At the r²SCAN level, Cd2Hg3S2Se3 (space group Cm) (-1.2% biaxial strain in the (100) plane) shows a longest distance from S to its first shell of neighbours of 2.589 Å and a strain normal to the (100) plane of 1.393 %.
According to HSE06+D3(BJ), Ge2C3 (space group Imma) has a volume of 11.7 Å³/atom.
According to HSE, BaSc2Al2O7 (space group P63/m) (at 4.5 GPa) has a lattice constant a of 5.169 Å, a lattice constant c of 13.49 Å, a density of 4.182 g/cm³, a mean distance to the nearest neighbour of 1.889 Å and a mean distance from the Sc site to its 6 nearest neighbours of 2.095 Å.
At the r²SCAN level, NbVPd6 (space group P-6m2) shows a net magnetic moment of 0.24 μB/atom.
According to r²SCAN, Ti2NiZn5 (space group I4/mmm) (+1% biaxial strain in the (110) plane) has a computed band gap of 0.00 eV.
According to PET-OMat-S (machine-learned potential), Fe8RuNi (space group P3m1) has a lowest optical phonon at the zone centre (negative if imaginary) of 54.61 cm⁻¹.
At the r2SCAN+D3(BJ) level, C4F6 (space group R-3m) (at 1.5 GPa) shows a volume of 12.0 Å³/atom.
According to r²SCAN, Ag2MgGeSe3Te (space group Cm) has a density of 5.159 g/cm³, a mean distance to the nearest neighbour of 2.504 Å, a lattice constant a of 8.492 Å, a lattice constant b of 8.332 Å, a lattice constant c of 7.449 Å and a β of the conventional cell of 124.2 °.
At the HSE level, K4Li2AlGaP4 (space group I222) (+0.75% biaxial strain in the (001) plane) shows a volume of 23.3 Å³/atom.
At the PET-OMat-S (machine-learned potential) level, MoRu5 (space group Cmmm) (-1% biaxial strain in the (001) plane) shows an energy relative to the unstrained cell of 3.352 meV/atom and a mean in-plane stress, positive in tension of -3.866 GPa.
At the PET-OMat-S (machine-learned potential) level, Li3Tl (space group Fm-3m) shows a shear modulus (Hill average) of 12.88 GPa, a Young's modulus (Hill average) of 32.25 GPa, an elastic constant C11 of 29.12 GPa, an elastic constant C12 of 17.99 GPa, an elastic constant C44 of 22.32 GPa and a Poisson's ratio (Hill average) of 0.252.
At the WC level, Zr3NbIn2C2 (space group P3m1) (remark: doubtful: it includes the strain energy of another functional's geometry) shows a formation energy of -0.74 eV/atom.
According to PET-OMat-S (machine-learned potential), LaOsAl4 (space group Pmma) has a lowest optical phonon at the zone centre (negative if imaginary) of 63.97 cm⁻¹.
According to HSE06+D3, In5Ga3Se7S (space group P3m1) (+1.6% biaxial strain in the (0001) plane) has a strain normal to the (0001) plane of -0.741 %.
At the LDA level, Hf2V6SiGe3 (space group C2) shows a computed band gap of 0.00 eV.
When unstrained FeAl (Pm-3m) is measured, the band gap is 0 eV (metallic, no gap). At the HSE level, FeAl (space group Pm-3m) (+1.5% shear strain between [001] and [110]) shows a computed band gap of 0.00 eV.
At the HSE level, In2Ga4AlP7 (space group R3m) shows a computed smallest direct gap of 2.013 eV.
According to PET-OMat-S (machine-learned potential), Ta3Zr3VBi2 (space group P-62m) has a bulk modulus of 110 GPa.
At the PET-OMat-S (machine-learned potential) level, Fe2Pd5Ni2Si (space group P4/mmm) shows a volume of 13.6 Å³/atom.
According to GGA-PBEsol, MgCd2S3 (space group P3m1) has a lattice constant a of 4.086 Å, a lattice constant c of 9.973 Å, a density of 3.977 g/cm³ and a mean distance to the nearest neighbour of 2.484 Å.
According to r²SCAN, Pd2CuGe (space group Fm-3m) has a density of 10.41 g/cm³, a mean distance to the nearest neighbour of 2.625 Å, a lattice constant a of 6.062 Å and a mean distance from the Ge site to its 8 nearest neighbours of 2.625 Å.
At the LC-ωPBE level, C9H5N (space group P-1) (-0.75% biaxial strain in the (001) plane) shows a computed smallest direct gap of 9.134 eV.
At the MACE-MPA-0+D3(BJ) (machine-learned potential) level, Ga7P5As2 (space group I-4m2) shows a volume of 21.0 Å³/atom.
According to WC, alpha-PbO2-type SnO2 (remark: doubtful) has a hole mass (harmonic mean over directions) of 2.201 m_e.